First-principles data

Experimentally, unstrained PdSn4 (Ccce) has a volume of 23.55 Å³/atom (diffraction). GGA-PBEsol gives PdSn$_4$ intermetallic (space group Ccce, #68) (uniaxial strain ε = +3% along [100]) a volume per atom of 23.8 A^3/atom. Measurements on unstrained WMgO4 (wolframite, monoclinic, P2/c) find a band gap of 4.06 eV. GGA-PBEsol predicts that wolframite-type WMgO$_4$ (+1.5% strain along the [100] axis, no transverse cell relaxation) has a calculated min. direct gap of 3.428 eV. HSE06+D3(BJ) predicts that C2I4O2Pt2 (space group C2/c) (-1.5% biaxial strain in the (001) plane) has a calculated band gap of 2.55 eV. HSE gives a 2D sheet of Sn$_4$Se$_3$Te a calculated min. direct gap of 1.464 eV and a directionally averaged hole effective mass (harmonic mean) of 0.178 m₀. In experiments on KNiCl3 (P63cm), the volume is 23.80 Å³/atom (diffraction). r²SCAN gives KNiCl$_3$ (potassium nickel chloride) (space group Pm$\bar{3}$m, #221) (remark: not the ground state; doubtful) a volume per atom of 21.1 A^3/atom. PET-OMat-S (machine-learned potential) gives Sr$_2$BiI (strontium bismuth iodide) (space group P4/mmm, #123) (with the lattice vectors of Ca$_2$BiI) a second-order elastic constant C$_{44}$ of 9.24 GPa and a VRH Poisson's ratio of 0.320. vdW-DF3-opt2 predicts that As$_4$GeS$_8$ (space group F$\bar{4}$3m, #216) (under 4.5 GPa) has a volume per atom of 20.7 A^3/atom. HISS gives α-PuSi$_2$ (remark: not the ground state) a magnetic moment per atom of 1.57 μB per atom. HSE06+D3 gives C$_{12}$H$_4$F$_4$Cl$_2$Se$_2$ (space group P$\bar{1}$, #2) (uniaxial strain ε = -0.5% along [010]) (remark: doubtful) a conduction-band effective mass of 3.41 m₀. PBEsol+D3(BJ) gives RbMgSb (rubidium magnesium antimonide) (space group P4/nmm, #129) a second-order elastic constant C$_{13}$ of 16.56 GPa, a second-order elastic constant C$_{33}$ of 44.79 GPa, a second-order elastic constant C$_{44}$ of 6.38 GPa, a VRH Poisson's ratio of 0.292, a speed of sound (longitudinal, polycrystalline) of 3.308 km/s and a v$_t$ (polycrystal) of 1.794 km/s. PBEsol+D3 predicts that BiSr$_2$SbO$_6$ (space group R$\bar{3}$, #148) (under 8 GPa) has a calculated band gap of 2.39 eV. optB86b-vdW predicts that α-quartz SiO$_2$ (space group P3$_2$21, #154) (remark: doubtful: it includes the strain energy of another functional's geometry) has a ΔE relative to I41/amd of -70.72 meV/atom. SevenNet-0 (machine-learned potential) gives Mo$_4$Ag$_3$O$_{12}$ (molybdenum silver oxide) (space group Im$\bar{3}$, #204) (remark: without LO-TO splitting) a highest-frequency Γ mode without LO–TO splitting of 467 1/cm. r2SCAN+SOC predicts that Sc5TiRu8In2 (space group P2/m) has a density of states N(E) averaged over approximately E$_F$ ± 0.4 eV of 0.766 states/eV per atom. N12 gives SrBaPBr (space group R3m, #160) (remark: without LO-TO splitting) a highest-frequency Γ mode without LO–TO splitting of 227 1/cm. N12 gives CoLaGeN (space group P4/nmm, #129) a density of states N(E) averaged over approximately E$_F$ ± 0.2 eV of 0.508 states/eV per atom. r2SCAN+SOC gives TiNbBi (space group P4/nmm) a ΔE$_f$ of -0.01 eV atom⁻¹. vdW-DF-cx predicts that Y$_4$CoCuPd intermetallic (space group P2/m, #10) has a calculated band gap of 0.00 eV. GGA-PBEsol gives Zr$_5$Cu$_3$ intermetallic (space group P4/mmm, #123) a density of states N(E) averaged over approximately E$_F$ ± 0.2 eV of 0.790 states/eV per atom, an isotropic shear modulus μ (Hill approximation) of 43.51 GPa, a Hill-averaged Young's modulus of 116.5 GPa, a second-order elastic constant C$_{11}$ of 170.7 GPa, a second-order elastic constant C$_{12}$ of 86.13 GPa and a second-order elastic constant C$_{13}$ of 103.6 GPa. SevenNet-l3i5 (machine-learned potential) predicts that MoPt$_3$Si$_2$ (molybdenum platinum silicide) (space group P4/mmm, #123) (remark: without LO-TO splitting) has a highest-frequency Γ mode without LO–TO splitting of 374 1/cm. GGA-PBEsol gives InCeOSe$_2$ (space group P4/nmm, #129) a magnetic moment per atom of 0.09 μB per atom. GGA-PBEsol predicts that ZnMg$_3$Se$_2$Te$_2$ (space group R3m, #160) has a calculated band gap of 1.27 eV. MACE-MPA-0 (machine-learned potential) gives HfPt$_3$ intermetallic (space group Pm$\bar{3}$m, #221) (with the lattice vectors of CrPt$_3$) a speed of sound (longitudinal, polycrystalline) of 5.186 km/s, a v$_t$ (polycrystal) of 2.696 km/s and a θ$_D$ from the mean sound velocity of 363.6 K. r²SCAN gives Ca4GeTe2S3 (space group C2) (-2.4% uniaxial strain along [100]) an elastic strain energy of 4.125 meV/atom and a uniaxial normal stress (compression negative) of -2.010 GPa.